We ran DFT-PBEsol on monoclinic Te (No. 12) and found that its lattice parameter a is 7.544 Å, its lattice parameter b is 4.356 Å, its unit cell dimension c is 5.671 Å, its ρ is 6.821 g/cc, its average nearest-neighbour interatomic distance is 3.122 Å and its β (conventional cell) is 90.01 deg. Experiment gives Te (hexagonal-rhombohedral, P3121) a density of 6.25 g/cm³. We ran PBE+U on Ba2NiReO6 (Fm-3m) and found that its lattice parameter a is 8.131 Å. When Ba2NiReO6 (Fm-3m) is measured, a = 8.053 Å. When rhombohedral Al<sub>3</sub>Ga<sub>4</sub>PAs<sub>6</sub> (No. 160) (1.5 GPa) is calculated with DFT-PBEsol, the lattice parameter a is 3.963 Å, the unit cell dimension c is 67.91 Å, the ρ is 4.533 g/cc and the average nearest-neighbour interatomic distance is 2.418 Å. We ran DFT-PBE on ordered K0.5Li0.5HO (Pm) (-3% biaxial strain in the (100) plane) and found that its lattice parameter a is 4.323 Å, its lattice parameter b is 3.501 Å, its unit cell dimension c is 5.370 Å, its ρ is 1.712 g/cc, its average nearest-neighbour interatomic distance is 1.398 Å and its shortest H nearest-neighbour distance is 0.969 Å. We ran DFT-PBEsol on Rb2PbO3 (Cmcm) (+1.6% uniaxial strain along [100]) and found that its lattice parameter a is 10.95 Å, its lattice parameter b is 7.424 Å, its unit cell dimension c is 6.027 Å, its ρ is 5.775 g/cc, its average nearest-neighbour interatomic distance is 2.318 Å and its shortest Pb nearest-neighbour distance is 2.031 Å. In experiments on unstrained Rb2PbO3 (Pnma), the density is 5.84 g/cm³ (single crystal, X-ray density, X-ray diffraction). When Ba3FeHg10 (Pmm2) is calculated with DFT-PBE, the lattice parameter a is 7.529 Å, the lattice parameter b is 17.37 Å and the unit cell dimension c is 6.292 Å. When AgCu2Sn (R-3m) is calculated with DFT-r2SCAN, the lattice parameter a is 4.475 Å, the unit cell dimension c is 21.88 Å, the ρ is 9.286 g/cc, the average nearest-neighbour interatomic distance is 2.669 Å, the shortest Sn nearest-neighbour distance is 2.647 Å and the distance from Sn to its farthest first-shell neighbor is 3.288 Å. We ran DFT-PBEsol on C36 Laves phase Co<sub>2</sub>Ti and found that its lattice parameter a is 4.641 Å, its unit cell dimension c is 15.11 Å, its ρ is 7.813 g/cc and its average nearest-neighbour interatomic distance is 2.436 Å. In experiments on it, a = 4.725, c = 15.401 Å (hexagonal).